Simulation summary

DFT-r2SCAN predicts that CaZr4Zn5 (P4/mmm) has a ⟨ε2^inter⟩ (800–2500 nm) of 33.
DFT-r2SCAN predicts that SrMgGa2Al (I-4m2) has a modulus of rigidity (G) of 45.8 GPa, an E-modulus of 107 GPa, a Poisson ratio (ν) of 0.17, a crystallographic density Dx of 4.16 g cm⁻³, a bulk modulus B of 54.1 GPa and a universal anisotropy index A^U of 0.08.
DFT-r2SCAN gives Mg4Rh2Ag (R-3m) an average volume per atom of 17.4 Å³/atom.
DFT-r2SCAN predicts that RuGa (C2/m) has a magnitude of the Ga quadrupole coupling constant of 26.3 MHz and a highest zero-field quadrupole resonance frequency of the Ga nuclei of 13.3 MHz.
DFT-r2SCAN gives PtCu2Zn5 (I4/mmm) a minimum copper–zinc bond distance d_min of 2.55 angstrom, a minimum platinum–zinc bond distance d_min of 2.68 angstrom and a shortest Zn–Zn bond length of 2.68 angstrom.
DFT-r2SCAN gives CaCrO4 (I41/amd) a bulk modulus K of 80 GPa. Experimentally, it has a bulk modulus of 103.7 GPa (powder, energy-dispersive X-ray diffraction in a diamond anvil cell).
DFT-r2SCAN gives Y3Al (Pmmn) a formation energy from the elements of -0.18 eV/atom.
r2SCAN+U gives NaFe4Mo5O20 (P-1) a me* of 11.00 m₀.
DFT-r2SCAN gives Y2TiNbSi2 (P-4m2) a volume dependence of the magnetic moment, ∂ln m/∂ln V of 0.02 and a bulk modulus B of 99.1 GPa.
DFT-r2SCAN gives La4YSc (Cmmm) a 5d-projected electron count per La site in the occupied bands of 2.4, a band center ε_5d − EF of occupied La states of -0.95 eV, a 4f-projected electron count per La site in the occupied bands of 0.1, a band center ε_4f − EF of occupied La states of -0.61 eV, a 4d-projected electron count per Y site in the occupied bands of 1.9 and a band center ε_4d − EF of occupied Y states of -0.88 eV.
DFT-r2SCAN predicts that Mg2Pd5Si (Pbam) has a minimum palladium–silicon bond distance d_min of 2.48 angstrom and a minimum magnesium–palladium bond distance d_min of 2.65 angstrom.
DFT-r2SCAN gives Mg6CdIn (P-6m2) a volume-normalised absorption cross-section of a small spherical particle in water over 400–700 nm of 5.8 μm²/μm³ and a volume-normalised absorption cross-section of a small spherical particle in water over 700–1350 nm of 1.7 μm²/μm³.
DFT-r2SCAN gives Mg8Rh2Zn (C2/m) a bandwidth of hyperbolic dispersion of 0.00 eV and a ⟨ε2^inter⟩ (800–2500 nm) of 47.
DFT-r2SCAN predicts that La12Co6Si (Im-3) has a 3p-projected electron count per Si site in the occupied bands of 3.1 and a band center ε_3p − EF of occupied Si states of -1.63 eV.
DFT-r2SCAN predicts that Ni2HfSi (P6_3/mmc) has a 3d-projected electron count per Ni site in the occupied bands of 8.8, a band center ε_3d − EF of occupied Ni states of -2.70 eV, a 5d-projected electron count per Hf site in the occupied bands of 3.1, a band center ε_5d − EF of occupied Hf states of -3.10 eV, a 3p-projected electron count per Si site in the occupied bands of 3.2 and a band center ε_3p − EF of occupied Si states of -4.20 eV.
DFT-r2SCAN predicts that Sr2ScRhO5 (Cmc2_1) has an average volume per atom of 13.4 Å³/atom.
r2SCAN+rVV10 shifted to the HSE06 gap gives Cs2VSe3 (Cmcm) a calculated absorption edge offset above Eg of 0.12 eV, an optical absorption edge at 10 μm⁻¹ (direct transitions only) of 1.60 eV, a 589 nm absorption coefficient due to k-conserving transitions of 7.7 per μm and an ideal PCE at 0.5 μm absorber thickness (direct transitions only) of 29.2 %.
r2SCAN+rVV10 gives C11H20AuClN2 (C2/c) a hole effective mass along the b axis of 13 m₀, a hole eff. mass (15° from [10−1]) of 13 m₀ and a hole eff. mass (17° from [101]) of 17 m₀.
DFT-r2SCAN gives Nb4SiB (P4/mcc) a DOS at the Fermi level of 0.44 per eV per atom.
DFT-r2SCAN predicts that La3NiSi2 (Pnma) has a mean atoms-in-molecules (AIM) charge on La of 1.30 e, a mean atoms-in-molecules (AIM) charge on Ni of -0.82 e and a mean atoms-in-molecules (AIM) charge on Si of -1.54 e.
r2SCAN+rVV10 gives Na6Sn2Se7 (C2/c) a mean atoms-in-molecules (AIM) charge on Na of 0.86 e, a mean atoms-in-molecules (AIM) charge on Sn of 1.27 e and a mean atoms-in-molecules (AIM) charge on Se of -1.10 e.
DFT-r2SCAN gives La4Sn5Si2 (P2/m) a real part of the dielectric function at 633 nm of -2.5 and an imaginary part of the dielectric function at 633 nm of 18.
DFT-r2SCAN gives AcSbO4 (P2_1/c) an electric field gradient Vzz at Ac of 21.7 ×10²¹ V/m², an Ac-site field-gradient asymmetry parameter of 0.96, an electric field gradient Vzz at Sb of 4.15 ×10²¹ V/m², a Sb-site field-gradient asymmetry parameter of 0.92, a magnitude of the Sb quadrupole coupling constant of 54.5 MHz and a highest zero-field quadrupole resonance frequency of the Sb nuclei of 14.6 MHz.
r2SCAN+U predicts that BaIn2CrF8 (P-1) has a spin splitting between the valence band edges of 0.48 eV and a width of the fully spin-polarized energy window above the CBM of 0.03 eV.
DFT-r2SCAN gives Sr2Pt5Ga4 (Fmmm) a bandwidth of hyperbolic dispersion of 0.00 eV and a ⟨ε2^inter⟩ (800–2500 nm) of 43.
r2SCAN+rVV10 predicts that BaSiAs2 (I-42d) has a pressure derivative of the band gap of -103 meV/GPa, a calculated band gap volume deformation potential of 4.88 eV, a calculated hydrostatic deformation potential of the lowest direct gap (dE/d ln V) of 4.88 eV and a bulk modulus B of 47.3 GPa.
r2SCAN+U gives KCo4(PO4)3 (Pnnm) a 3p-projected electron count per K site in the occupied bands of 6.0, a centroid of the occupied K 3p PDOS (E_VBM = 0) of -12.02 eV, a 3d-projected electron count per Co site in the occupied bands of 7.2, a centroid of the occupied Co 3d PDOS (E_VBM = 0) of -2.71 eV, a 3p-projected electron count per P site in the occupied bands of 1.0 and a centroid of the occupied P 3p PDOS (E_VBM = 0) of -6.03 eV.
r2SCAN+rVV10 predicts that K2Tl2PbCl6 (C2/m) has a m*h (∥ [101]) of 0.70 m₀, a hole effective mass along the b axis of 5.1 m₀ and a hole eff. mass (2° from [10−1]) of 18 m₀.
r2SCAN+rVV10 shifted to the HSE06 gap gives Ca3In2Br8 (C2/m) a refractive index n (λ → ∞) of 1.88, an electronic dielectric constant of 3.54, a n at 589 nm of 1.95, a double refraction at long wavelengths of 0.034, a birefringence at a wavelength of 589 nm of 0.041 and an Abbe value of 18.
r2SCAN+rVV10 gives Cs2SrH2Cl2 (I4/mmm) an ab-plane effective electron mass of 0.92 m₀ and an electron m* (∥ c) of 23 m₀.
DFT-r2SCAN predicts that NaSn2(PO4)3 (R-3) has a mean Bader basin volume V_Bader of Na of 9.9 Å3, a mean Bader basin volume V_Bader of Sn of 9.4 Å3, a mean Bader basin volume V_Bader of P of 2.7 Å3 and a mean Bader basin volume V_Bader of O of 16.6 Å3.
DFT-r2SCAN predicts that HgCdO2 (C2/m) has an energy offset between the first and second valence bands of 0.04 eV.